compound	space group	case	method	remark	result	experiment
TlCuCd₂Sb₂Se₄S₂	#82	-	HSE	-	computed band gap 1.88 eV	-
rhombohedral tungsten(IV) sulfide	-	-	the single-layer tool (HSE06, on r2SCAN+D4's structure)	-	HSE06 band gap of the free-standing monolayer 2.31 eV	-
indium mononitride (InN)	#55	temperature: 300	r²SCAN	without scattering by electrons	largest eigenvalue of κ_lat (r2SCAN, phonon BTE, T = 300 K) 75.16 W m⁻¹ K⁻¹; average lattice thermal conductivity κL at 300 K without isotope scattering (Boltzmann transport equation, r2SCAN) 59.90 W m⁻¹ K⁻¹; a-axis lattice thermal conductivity at 300 K (r2SCAN, phonon BTE) 48.46 W m⁻¹ K⁻¹; lattice thermal cond. κ_latt ∥ b (T = 300 K, r2SCAN, Boltzmann eq.) 55.07 W m⁻¹ K⁻¹; κph ∥ c (300 K, BTE, r2SCAN) 75.16 W m⁻¹ K⁻¹	InN (P63mc): thermal conductivity = 120 W/(m K) (295 K); InN (wurtzite, P63mc): thermal conductivity = 1 W/(cm K) (300 K)
KGaAl₂SnP₄	#156	-	r2SCAN+rVV10	-	a-axis lattice thermal conductivity at 300 K (r2SCAN, phonon BTE) 13.40 W m⁻¹ K⁻¹; lattice thermal cond. κ_latt ∥ b (T = 300 K, r2SCAN, Boltzmann eq.) 13.40 W m⁻¹ K⁻¹; κph ∥ c (300 K, BTE, r2SCAN) 2.11 W m⁻¹ K⁻¹; cutoff MFP giving half of the total lattice thermal conductivity at 300 K by the BTE with the r2SCAN meta-GGA 40.4 nm; average lattice thermal conductivity κL at 300 K without isotope scattering (Boltzmann transport equation, r2SCAN) 10.02 W m⁻¹ K⁻¹; τ_4ph⁻¹/τ_tot⁻¹ for heat-carrying modes (r2SCAN-BTE, T = 300 K) 9.0 %	-
CuAmO₂	#194	-	r2SCAN+U	-	calculated density 8.35 g/cc; energy above the lowest-energy combination of other phases 132 meV per atom	-
Ca₇Ge₂Bi₂	#166	temperature: 900, bands: hse06, carriers: holes, doping: 19	AMSET without the carriers' screening of phonons (r2SCAN's bands fitted to HSE06's, with spin-orbit coupling)	-	μh (AMSET, 900 K) 1 cm² V⁻¹ s⁻¹; AMSET hole mobility along the second-best axis at 900 K 1 cm² V⁻¹ s⁻¹; ratio of POP to total scattering rate for holes in the pristine crystal at T = 900 K 87 %; Fröhlich scattering rate for holes in the pristine material at 900 K 386.1 per ps; AMSET-calculated mobility at 900 K for a hole concentration of 10¹⁹ cm⁻³ 1 cm² V⁻¹ s⁻¹; p-type conductivity at p = 10¹⁹ cm⁻³ and 900 K (AMSET) 2 S/cm	-
K₂HgSn	#63	-	r²SCAN	-	K0 15 GPa	-
Cu₂AgSnP₇	#4	-	HSE	-	volume 18.6 Å3/atom	-
Tl3GeO6	Cmc21	-	r²SCAN	-	phonon-limited resistivity at 300 K along the most conductive direction (r2SCAN) 48.54 uOhm cm; resistivity ratio of the least conductive to the most conductive direction at the r2SCAN level 1.93; phonon-limited resistivity at 77 K from the Ziman formula (r2SCAN) 8.42 uOhm cm; phonon-limited temperature coefficient of resistivity α (r2SCAN, 300 K) 0.406 % per K; τ_Drude (300 K, r2SCAN) 11.2 fs; Drude plasma frequency calculated with r2SCAN 2.49 eV	-
Ge4SiO4Se6	I-4	-	HSE	-	computed band gap 3.33 eV	-
Sc₃C₄	#87	-	a learned potential, harmonic, on a structure that the potential relaxed and DFT didn't	-	wavenumber of the lowest-lying q = 0 optical phonon computed with an ML potential (negative for an unstable mode) 121 cm⁻¹; maximum phonon frequency at Γ from a machine-learned interatomic potential (no NAC) 1677 cm⁻¹; MLIP-predicted frequency of the softest cell-doubling mode (negative for an unstable mode) -19 cm⁻¹; frequency of the most unstable phonon mode with a machine-learned interatomic potential (negative, or 0 if all modes are stable) -19 cm⁻¹; maximum phonon frequency (machine-learning potential) 1679 cm⁻¹	-
Pt3Cu2Al2	I4/mmm	-	GGA-PBEsol	-	volume 13.5 Å3/atom	-
TaCoSi	#216	temperature: 600, bands: hse06, carriers: holes, doping: 19	AMSET without the carriers' screening of phonons (r2SCAN's bands fitted to HSE06's, with spin-orbit coupling)	-	AMSET thermopower at 600 K for 10¹⁹ cm⁻³ hole doping 469 μV K⁻¹; maximum p-type power factor at 600 K from AMSET 70.1 μW/(cm K²); peak thermoelectric power factor (PF) for holes along the most favorable axis calculated with AMSET at 600 K 70.1 μW/(cm K²); best-to-worst-axis S²σ ratio at 600 K from AMSET, at the hole concentration that maximises the best-axis S²σ 1.0; p-type zT_max at 600 K for an assumed κ_lat 1.49	-
V₅MoGe₂	#38	-	r²SCAN	-	magnetic moment 0.33 μB/atom	-
GaSiAs	P212121	-	r2SCANh	-	E_form -0.03 eV/atom	-
AgCu2TaSe4	P-42m	gap: HSE06, wavelength: 193, period: 100, width: 30, height: 150	Meep, on r2SCAN with the gap of HSE06	-	wire grid polarizer contrast ratio at 193 nm 42.0 dB; WGP transmittance at 193 nm 28 %	-
R-Nb2O5	C2/m	temperature: 300	Boltzmann equation in the hybrid HSE06	-	average κL at 300 K (HSE06, BTE) 10.23 W m⁻¹ K⁻¹; min. principal κL (300 K, BTE, HSE06) 8.05 W m⁻¹ K⁻¹; κL,max/κL,min at 300 K (HSE06, BTE) 1.49; mean ratio of phonon linewidth to phonon frequency at 300 K from the Boltzmann equation with HSE06 force constants 2.30 %; κC/(κP + κC) at 300 K (phonon BTE, HSE06) 3.00 %	Nb2O5 (amorphous): thermal conductivity = 1.1 W/(m K) (film, 298 K, after heating to 500 C, picosecond thermoreflectance)
NbVO₅	#14	-	r2SCAN+U	-	E_form -2.68 eV/atom	-
GaGe₂SbTe₆	#163	-	r2SCAN+rVV10	-	E_form -0.14 eV/atom	-
U₂Mo₂C₃	#12	-	r²SCAN	-	computed band gap 0.00 eV	-
Ni₂FeO₃	#71	-	r²SCAN	-	volume 9.3 Å3/atom	-
Ba₃Be₄Si₄B₄O₂₁	#31	-	HSE	-	computed band gap 8.08 eV	-
palladium phosphide sulfide (PdPS)	#60	-	HSE06+D3	-	magnetic moment 0.00 μB/atom	-
Hf₄C₃S	#194	-	r²SCAN	-	magnetic moment 0.00 μB/atom	-
Ti₅V₂O₁₃	#2	temperature: 300	r2SCAN+U	-	relative weight of four-phonon processes in the scattering of heat-conducting phonons at 300 K (r2SCAN+U Boltzmann transport) 9.8 %; phonon mean free path at 50% cumulative lattice thermal conductivity at 300 K (BTE, r2SCAN+U) 24.9 nm	-
MnF2	Pa-3	temperature: 300	Boltzmann equation in r2SCAN	-	mean fractional phonon linewidth ⟨Γ/ω⟩ at T = 300 K from r²SCAN 5.1 %; proportion of the phonon thermal conductivity due to interband tunnelling at 300 K in r2SCAN 19 %	-
La₃Ni₂B₂N₃	#139	-	r²SCAN	-	calculated density 7.06 g/cc; energy above the lowest-energy combination of other phases 14 meV per atom; E_coh 5.93 eV/atom; total density of states (TDOS) at EF 0.35 per eV per atom	density = 6.942 g/cm³ (tetragonal, calculated from X-ray cell)
Cu₃Mg₄Hg₄Ga₃Te₁₄(010) surface	#21	-	r²SCAN	-	surface energy σ 0.16 J/m2	-
Hf₂NH	#156	-	r²SCAN	-	K0 204 GPa	-
ilmenite-type zinc metagermanate	#148	-	r²SCAN	-	a-axis lattice thermal conductivity at 300 K (r2SCAN, phonon BTE) 10.66 W m⁻¹ K⁻¹; lattice thermal cond. κ_latt ∥ b (T = 300 K, r2SCAN, Boltzmann eq.) 10.66 W m⁻¹ K⁻¹; κph ∥ c (300 K, BTE, r2SCAN) 7.15 W m⁻¹ K⁻¹; cutoff MFP giving half of the total lattice thermal conductivity at 300 K by the BTE with the r2SCAN meta-GGA 43.8 nm; average lattice thermal conductivity κL at 300 K without isotope scattering (Boltzmann transport equation, r2SCAN) 9.66 W m⁻¹ K⁻¹; τ_4ph⁻¹/τ_tot⁻¹ for heat-carrying modes (r2SCAN-BTE, T = 300 K) 10.4 %	-
SiP	P-62c	-	r2SCAN+rVV10	-	magnetic moment 0.00 μB/atom	-
Nb2Co2InBi	I-42d	-	r2SCAN+rVV10	-	magnetic moment 0.00 μB/atom	-